Simulation summary

rhombohedral Co2VSi3 [#160], uniaxial strain ∥ [0001]: +1.5%
functional: SevenNet-0 (machine-learned potential)
volume: 13.3 Å³ per atom

Ru7Rh2Ni [P3m1], -3% biaxial strain in the (0001) plane
functional: MACE-MPA-0 (machine-learned potential)
volume: 13.1 Å³ per atom

tetragonal SnInMgSb [#99], uniaxial strain ∥ [001]: -0.75%
functional: GGA-PBEsol
volume: 24.7 Å³ per atom

orthorhombic PbInPt10 [#47]
functional: HSE06 hybrid DFT
volume: 16.1 Å³ per atom

monoclinic Sn4GeSi3 [#8], -0.8% biaxial strain parallel to (001)
functional: r2SCAN meta-GGA
volume: 27.2 Å³ per atom

TeP2 [P-3m1], at 1 GPa
functional: rev-vdW-DF2
volume: 20.8 Å³ per atom

tetragonal CuCoAs [#129]
functional: r2SCAN meta-GGA
volume: 13.1 Å³ per atom

TiOF [P41212]
functional: GGA-PBEsol
volume: 11.3 Å³ per atom

tetragonal GaCu2AuS4 [#121], -1% biaxial strain parallel to (001)
functional: PET-OMat-S (machine-learned potential)
volume: 19.5 Å³ per atom

monoclinic C8H8BrNO2 [#4]
functional: r2SCAN+D3(BJ)-ATM
volume: 10.4 Å³ per atom
observed: volume 10.97 Å³/atom (296 K, diffraction)

orthorhombic Bi2SnMg [#59]
functional: GGA-PBEsol
volume: 28.3 Å³ per atom

AsSe [C2/c], at 3 GPa
functional: rev-vdW-DF2
volume: 23.4 Å³ per atom
observed: AsSe (P21/c) at ambient pressure: volume 26.61 Å³/atom (diffraction)

monoclinic SnAlPd2 [#14], uniaxial strain ∥ [001]: -2.4%
functional: CHGNet 0.3.0 (machine-learned potential)
volume: 18.0 Å³ per atom

tetragonal CsBH2F2 [#115], Pmm2 ordering, 0% unlike pairs
functional: r2SCAN meta-GGA
volume: 17.8 Å³ per atom

tetragonal Ca2Cs2PAs [#99]
functional: LAK
volume: 36.5 Å³ per atom

cubic Cu7Rh [#225], +2% biaxial strain parallel to (001)
functional: HSE06 hybrid DFT
volume: 12.3 Å³ per atom

PbHg2Te3 [P-3m1], at 1 GPa
functional: r2SCAN meta-GGA
volume: 29.7 Å³ per atom

cubic lead(II) oxide (PbO) [#225]
functional: LAK
volume: 18.8 Å³ per atom
observed: PbO (P4/nmm): volume 19.88 Å³/atom (300 K, diffraction)

ZrTi2PtSi4 [Pm]
functional: GGA-PBEsol
volume: 15.4 Å³ per atom

orthorhombic Ni4Ru5Nb3 [#47], -1% biaxial strain parallel to (100)
functional: HSE06 hybrid DFT
volume: 13.1 Å³ per atom

trigonal Al3InSb3As [#156], -1% biaxial strain parallel to (11-20)
functional: HSE06 hybrid DFT
volume: 28.6 Å³ per atom

tetragonal La2Na2SbCl5 [#139], at p = 1 GPa
functional: rev-vdW-DF2
volume: 32.1 Å³ per atom

monoclinic In2Cd4Ca3 [#12]
functional: GGA-PBEsol
volume: 25.1 Å³ per atom

orthorhombic Cu4RbFr3 [#47], +0.5% biaxial strain parallel to (001)
functional: vdW-DF2
volume: 45.5 Å³ per atom